First-principles data

FeOI [P2/c] by BEEF-vdW => largest spin moment on one atom 3.650 μB
C3H6Se [P21/c] by rVV10 => calculated smallest direct gap 3.158 eV
C20H16Br2 [P-1], biaxially strained by +1.5% in the (001) plane by r²SCAN+rVV10 => volume 10 Å³/atom; vs experimental value: unstrained C20H16Br2 (P-1): volume = 10.60 Å³/atom (133 K, diffraction)
RbNiO6I [P312], under 4.5 GPa by GGA-PBEsol => mean electron mass 2.47 m_e
Nb7C2N5 [Immm] by LDA => density of states within about 0.4 eV of the Fermi level 0.436 states/eV per atom
MgCdZnPbS4 [I-4] by PET-OMAD-S (machine-learned potential) (remark: without LO-TO splitting) => top optical phonon 325 cm-1
BaYCu2Ga2 [P-3m1], under uniaxial strain of +2.4% in the [1-100] direction by PBEsol+SOC => calculated band gap 0.0 eV
W2Co2NiRh [C2] by HSE => calculated band gap 0.0 eV
CrWF6 [R-3] by PET-OMat-S (machine-learned potential) => volume 15 Å³/atom
Ag2Al2SeS3 [C2] by r²SCAN (remark: doubtful) => hole mass (harmonic mean over directions) 1.159 m_e
FeGaIn [Pmmm], spins alternating (010) planes by r²SCAN (remark: doubtful: it includes the strain energy of another functional's geometry) => energy relative to the ferromagnetic start -62.35 meV per Fe atom
LaTa3O9 [Pnma] by HSE => calculated smallest direct gap 4.340 eV